WAs in P63mc by GGA-PBEsol => density of electronic states g(E) within roughly 0.2 eV on either side of the Fermi level 0.956 states/eV per atom
MoAl5 in P6322, +1% uniaxial strain parallel to [0001] by r²SCAN => V/N 15.2 Å^3/atom [lab value: unstrained MoAl5 (P6322): volume = 15.43 Å³/atom (diffraction)]
GeSi2N4 in Cc by GGA-PBEsol (remark: doubtful) => hole effective mass m_h* harmonically averaged over directions 1.341 m₀
Hf2SiO in R-3m by GGA-PBE => mean Fermi speed 3.543 10⁵ m/s
TiSSe in C2/m, in the unit cell of HfSSe by PBE+D3(BJ) => G_H 16.26 GPa, isotropic Young's modulus in the Voigt–Reuss–Hill (VRH) scheme 33.87 GPa
ilmenite-type LiAsO3, -1.6% equibiaxial strain in (0001) by GGA-PBEsol => V/N 9.4 Å^3/atom [lab value: unstrained LiAsO3 (R-3): volume = 9.48 Å³/atom (diffraction)]
Ag2In2IClBr2 in P4mm by GGA-PBEsol => hole effective mass m_h* harmonically averaged over directions 0.781 m₀, C11 34.81 GPa, C12 17.08 GPa, C13 8.58 GPa, C33 13.08 GPa
TaSi4C5 in P3m1 by GGA-PBEsol => mass per unit volume 5.292 g/cm3, ⟨d_NN⟩ 1.912 Å, length of lattice vector a 3.126 Å, lattice constant c 13.11 Å, ⟨d_NN⟩ (Ta site, 4-fold coordination) 2.062 Å